{"compound": "orthorhombic CBTSe", "space_group": "#40", "measured": "band gap 1.72 eV (powder)", "method": "DFT-HSE06", "computed VBM–CBM gap [eV]": 1.57}